First-principles data

Calculations on cubic gallium nitride ([001] axis strained uniaxially by +2.25%) with MACE-MPA-0 (machine-learned potential) yield an energy relative to the unstrained structure of 2.728 meV atom⁻¹ and a tension-positive uniaxial stress of 3.490 GPa.
With MACE-MPA-0 (machine-learned potential), we obtain for LuAP (space group R32, no. 155) a cell volume per atom of 11.1 Å3/atom.
With LAK, we obtain for Ga₂InAlO₆ (space group R3, no. 146) (with the lattice vectors of ScInGa₂O₆) a theoretical lowest direct bandgap of 3.175 eV.
With DFT-LDA, we obtain for an isolated sheet of SnSSe a theoretical lowest direct bandgap of 1.328 eV.
Calculations on ZnCdSSe (space group P3m1, no. 156) (+1% equibiaxial strain in (0001)) with DFT (PBE) yield a cell volume per atom of 25.2 Å3/atom.
With GW (G₀W₀@PBE), we obtain for lithium zirconium nitride (space group P3̄m1, no. 164) ([112̄0] axis strained uniaxially by +1.5%) a theoretical band gap Eg of 2.58 eV.
With DFT (r2SCAN), we obtain for γ-ZrH (space group P42/mmc) a cell volume per atom of 13.1 Å3/atom. Measurements on it find a volume of 13.01 Å³/atom (diffraction).
With DFT (PBEsol), we obtain for BiCuOTe (space group P4/nmm, no. 129) (-1% equibiaxial strain in (001)) (remark: doubtful) a mean density of states in a window of roughly ±0.2 eV centred on EF of 0.109 states/eV per atom.